Simulation summary

NaLaZr2O6 [R3], -0.75% uniaxial strain along [1-100] | HSE06 | a: 5.707 Å | length of lattice vector c: 14.28 Å | ρ: 5.418 g/cm3 | average nearest-neighbor distance: 2.128 Å | shortest Zr–neighbor distance in the first coordination shell: 2.043 Å | maximum distance from Zr to its first-shell neighbors: 2.153 Å
Cu4BeZnGe2Se6Te2 [#6], -0.8% biaxial strain in the (001) plane | r2SCAN | a: 6.890 Å | length of lattice vector b: 7.813 Å | length of lattice vector c: 6.990 Å | ρ: 5.647 g/cm3 | average nearest-neighbor distance: 2.385 Å | shortest Cu–neighbor distance in the first coordination shell: 2.382 Å
VWSiC3 [#156] | r2SCAN | a: 3.109 Å | length of lattice vector c: 8.254 Å | ρ: 7.185 g/cm3 | average nearest-neighbor distance: 1.933 Å
alpha-tetrathiafulvalene (C6H4S4), at 6 GPa | r2SCAN+D3(BJ) | a: 6.896 Å | length of lattice vector b: 3.520 Å | length of lattice vector c: 12.81 Å | ρ: 2.223 g/cm3 | average nearest-neighbor distance: 1.301 Å | shortest C–neighbor distance in the first coordination shell: 1.075 Å; vs observed: C6H4S4 (P21/c): a = 7.364, b = 4.023, c = 13.922 Å (295 K, X-ray diffraction, on the paper's own axes)
L10 FeNi, +2.4% uniaxial strain along [001] | PBEsol | a: 2.451 Å | length of lattice vector c: 3.609 Å | ρ: 8.773 g/cm3 | average nearest-neighbor distance: 2.451 Å | shortest Ni–neighbor distance in the first coordination shell: 2.451 Å | maximum distance from Ni to its first-shell neighbors: 2.502 Å; vs observed: unstrained FeNi (P4/mmm): a = 2.533, c = 3.582 Å (diffraction); unstrained FeNi (tetrataenite, P4/mmm): density 8.275 g/cm³ (calculated from cell)
BaSrAg2P2 [#164] | r2SCAN | a: 4.452 Å | length of lattice vector c: 8.633 Å | ρ: 5.633 g/cm3 | average nearest-neighbor distance: 2.829 Å
Lu3Ru2Al [#123], -1.2% biaxial strain in the (001) plane | r2SCAN | a: 3.342 Å | length of lattice vector c: 10.38 Å | ρ: 10.80 g/cm3 | average nearest-neighbor distance: 2.878 Å | shortest Ru–neighbor distance in the first coordination shell: 2.824 Å | maximum distance from Ru to its first-shell neighbors: 2.909 Å
TaNb2Ni2Al7 [#8] | r2SCAN | a: 13.53 Å | length of lattice vector b: 5.394 Å | length of lattice vector c: 4.938 Å | ρ: 6.216 g/cm3 | average nearest-neighbor distance: 2.648 Å | angle between the a and c axes of the conventional cell: 94.08 °
In5Ga3P8 [#12] | r2SCAN | a: 13.15 Å | length of lattice vector b: 7.571 Å | length of lattice vector c: 6.560 Å | ρ: 5.560 g/cm3 | average nearest-neighbor distance: 2.621 Å | angle between the a and c axes of the conventional cell: 109.4 °
Hf3Ti3CoSeS [#174], -1.6% biaxial strain in the (0001) plane | r2SCAN | a: 6.920 Å | length of lattice vector c: 3.480 Å | ρ: 9.769 g/cm3 | average nearest-neighbor distance: 2.559 Å | shortest Se–neighbor distance in the first coordination shell: 2.689 Å | maximum distance from Se to its first-shell neighbors: 2.766 Å
Hf5TaVC3 [#156], at 1.5 GPa | r2SCAN | a: 3.199 Å | length of lattice vector c: 17.93 Å | ρ: 12.12 g/cm3 | average nearest-neighbor distance: 2.330 Å | shortest C–neighbor distance in the first coordination shell: 2.160 Å | maximum distance from C to its first-shell neighbors: 2.318 Å
Au2InBi2 [#194] | r2SCAN | a: 4.746 Å | length of lattice vector c: 13.49 Å | ρ: 11.70 g/cm3 | average nearest-neighbor distance: 2.870 Å | shortest In–neighbor distance in the first coordination shell: 3.063 Å | maximum distance from In to its first-shell neighbors: 3.063 Å
Cd5ZnS2Te4 [Cm], -1.5% biaxial strain in the (001) plane | HSE06 | a: 22.54 Å | length of lattice vector b: 4.365 Å | length of lattice vector c: 7.776 Å | ρ: 5.523 g/cm3 | average nearest-neighbor distance: 2.604 Å | shortest Zn–neighbor distance in the first coordination shell: 2.344 Å
Ba3CaLa2N4 [#6], at 6 GPa | r2SCAN | a: 6.385 Å | length of lattice vector b: 3.677 Å | length of lattice vector c: 9.832 Å | ρ: 5.784 g/cm3 | average nearest-neighbor distance: 2.540 Å | shortest La–neighbor distance in the first coordination shell: 2.578 Å
AlHf2NbO8 [#119], -1.6% biaxial strain in the (001) plane | HSE06 | a: 6.594 Å | length of lattice vector c: 6.451 Å | ρ: 7.161 g/cm3 | average nearest-neighbor distance: 1.827 Å | shortest O–neighbor distance in the first coordination shell: 1.757 Å | maximum distance from O to its first-shell neighbors: 1.806 Å
YAgSe2 [#12], +1.5% biaxial strain in the (100) plane | r2SCAN | a: 15.51 Å | length of lattice vector b: 4.253 Å | length of lattice vector c: 7.324 Å | ρ: 5.515 g/cm3 | average nearest-neighbor distance: 2.706 Å | shortest Ag–neighbor distance in the first coordination shell: 2.625 Å; vs observed: unstrained YAgSe2 (orthorhombic, AgErSe2 type, P212121): density 5.79 g/cm³ (X-ray density)
Ba2IrNiZn6 [#166], -2% uniaxial strain along [1-100] | r2SCAN | a: 6.583 Å | length of lattice vector c: 16.93 Å | ρ: 7.107 g/cm3 | average nearest-neighbor distance: 2.563 Å | shortest Ni–neighbor distance in the first coordination shell: 2.354 Å | maximum distance from Ni to its first-shell neighbors: 2.359 Å
PbSnTe2 [Amm2] | rev-vdW-DF2 | a: 4.644 Å | length of lattice vector b: 4.526 Å | length of lattice vector c: 12.49 Å | ρ: 7.349 g/cm3 | average nearest-neighbor distance: 2.995 Å
FeNbF6 [#225], at 6 GPa | r2SCAN | a: 7.851 Å | ρ: 3.607 g/cm3 | average nearest-neighbor distance: 1.960 Å | shortest Fe–neighbor distance in the first coordination shell: 1.960 Å | maximum distance from Fe to its first-shell neighbors: 1.960 Å | volumetric change: -5.284 %
MgFe2Pd9 [#123] | r2SCAN | a: 3.888 Å | length of lattice vector c: 11.62 Å | ρ: 10.34 g/cm3 | average nearest-neighbor distance: 2.704 Å
Sr2NbO4 [#139] | r2SCAN | a: 4.021 Å | length of lattice vector c: 12.64 Å | ρ: 5.398 g/cm3 | average nearest-neighbor distance: 2.142 Å
TiPt2S2Se4 [#164] | r2SCAN+D3(BJ) | a: 3.630 Å | length of lattice vector c: 16.45 Å | ρ: 7.236 g/cm3 | average nearest-neighbor distance: 2.486 Å
ZrTiN2 [#12], -3% uniaxial strain along [100] | r2SCAN | a: 10.07 Å | length of lattice vector b: 3.160 Å | length of lattice vector c: 5.485 Å | ρ: 6.450 g/cm3 | average nearest-neighbor distance: 2.155 Å | shortest Ti–neighbor distance in the first coordination shell: 2.123 Å
AgCuSnTe3 [#11] | r2SCAN | a: 8.368 Å | length of lattice vector b: 4.325 Å | length of lattice vector c: 8.821 Å | ρ: 7.007 g/cm3 | average nearest-neighbor distance: 2.811 Å | angle between the a and c axes of the conventional cell: 92.54 °